Task: estimate the PET-OMat-S (machine-learned potential) result for M'-LuTaO₄ (+1.2% (100) biaxial strain).
Answer: atomic volume 12.7 Å³ per atom
As measured, unstrained LuTaO4 (P2/c) has a volume of 11.92 Å³/atom (diffraction).